First-principles data

Compound  Symmetry  System  Theory  Remark  Result  measured
InGa₂SbAs₂  #156  -  r²SCANh  -  calculated band gap Eg 0.23 eV  -
tetragonal SrTiO₃  #140  (001)-plane biaxial strain: -3%  LDA  -  lowest zone-center optical phonon frequency (negative if imaginary) -125.5 cm-1  -
Be₃CoO₄  #121  -  r²SCAN  -  density 3.919 g/cc; average nearest-neighbour interatomic distance 1.694 angstrom; cell parameter a 4.027 angstrom; unit-cell parameter c 7.835 angstrom; mean distance d_avg of the 4 nearest atoms from the Co site 1.921 angstrom  -
HfNbO₄  #7  -  MS2  -  electronic DOS in a window of about ±0.4 eV centered on the Fermi energy 0.394 states/eV per atom  -
Na  #229  -  vdW-DF  -  bulk elastic modulus 9 GPa  bulk modulus = 6.3 GPa (bcc)
ordered ZnS₀.₂Se₀.₆Te₀.₂  #44  (001)-plane biaxial strain: +1.6%  GGA-PBE  -  cell parameter a 4.150 angstrom; cell parameter along the b axis 4.151 angstrom; unit-cell parameter c 28.20 angstrom; density 4.947 g/cc; average nearest-neighbour interatomic distance 2.489 angstrom; shortest bond length from Se to its first coordination sphere 2.497 angstrom  -
ordered Ga₀.₇₅Al₀.₂₅Sb  #25  -0.75% uniaxial deformation along [010]  GGA-PBEsol  doubtful: the gap is so narrow that the bands may be inverted  electron effective mass 0.02 mₑ  -
In3Al2P5  I-4m2  -  r²SCAN+D4  -  calculated min. direct gap 1.673 eV  In3Al2P5 (alloy, P63mc): band gap = 2.23 eV (nanostructure, 300 K, photoluminescence)
rock salt AlP  -  -  revPBE+D3(BJ)  -  C44 49.13 GPa  -
Pt2CoNi  I-4m2  -  PET-OMat-S (machine-learned potential)  -  GH 78.31 GPa; Hill Young's modulus EH 206.0 GPa; C11 244.1 GPa; C12 157.5 GPa; C13 149.0 GPa; C33 276.2 GPa  -
ordered CoSi₀.₅Ge₀.₅  #123  -1% uniaxial deformation along [110]  GGA-PBEsol  -  electronic DOS in a window of about ±0.2 eV centered on the Fermi energy 0.770 states/eV per atom; average Fermi velocity 3.063 10⁵ m/s; spin polarisation near the Fermi level -45.56 %; maximum site-projected spin moment 0.573 μB  -
ordered Zr₀.₅Ti₀.₅N  #166  (0001)-plane biaxial strain: +1.6%  LAK  -  electronic DOS in a window of about ±0.2 eV centered on the Fermi energy 0.389 states/eV per atom; strain energy 8.453 meV/atom; average in-plane stress (tensile positive) 7.142 GPa  -
WTe₃O₁₂  #25  -  rev-vdW-DF2  doubtful  electronic DOS in a window of about ±0.4 eV centered on the Fermi energy 0.218 states/eV per atom  -
Pd₄Co₂Si₃  #38  -  PET-OMat-S (machine-learned potential)  -  lowest zone-center optical phonon frequency (negative if imaginary) 82.69 cm-1  -
CdMoCl₆  #166  -  rev-vdW-DF2  -  density 2.751 g/cc; average nearest-neighbour interatomic distance 2.424 angstrom; cell parameter a 11.60 angstrom; unit-cell parameter c 6.547 angstrom; mean distance d_avg of the 6 nearest atoms from the Mo site 2.389 angstrom  -
HfTiNbN₃  #65  -  GGA-PBE  doubtful: it includes the strain energy of another functional's geometry  relative energy E_rel (reference: I4mm ordering) 9.443 meV/atom  -
α-MoTe₂  -  +1% uniaxial deformation along [112̄0]  vdW-DF-cx  -  strain energy 0.950 meV/atom; uniaxial stress σ (positive in tension) 1.079 GPa  -
SnWSe₄  #10  -  rev-vdW-DF2  -  cell parameter a 5.804 angstrom; cell parameter along the b axis 3.585 angstrom; unit-cell parameter c 6.923 angstrom; density 7.140 g/cc; average nearest-neighbour interatomic distance 2.581 angstrom; interaxial angle β in the conventional cell 93.09 degrees  -
SnO  -  2D sheet  GGA-PBE  -  IP 5.17 eV  -
Cd2HgBr3I3  I-4m2  at 0.5 GPa  PW91  doubtful  electronic DOS in a window of about ±0.2 eV centered on the Fermi energy 0.038 states/eV per atom  -
Cd₆S₅Se  #8  (001)-plane biaxial strain: +1%  HSE06@PBE  -  calculated band gap Eg 1.90 eV  -
Mg₇V  #139  (110)-plane biaxial strain: +1.2%  LAK  -  total magnetic moment per atom 0.00 μB/atom  -
AlB₃N₄  #115  (110)-plane biaxial strain: +1.5%  PBE0@PBE  -  calculated min. direct gap 5.535 eV  -
MoReS2Te2  Imm2  +1.2% biaxial strain in the (001) plane  r²SCAN  -  cell parameter a 7.108 angstrom; cell parameter along the b axis 7.435 angstrom; unit-cell parameter c 10.17 angstrom; density 7.433 g/cc; average nearest-neighbour interatomic distance 2.497 angstrom; shortest bond length from Re to its first coordination sphere 2.343 angstrom  -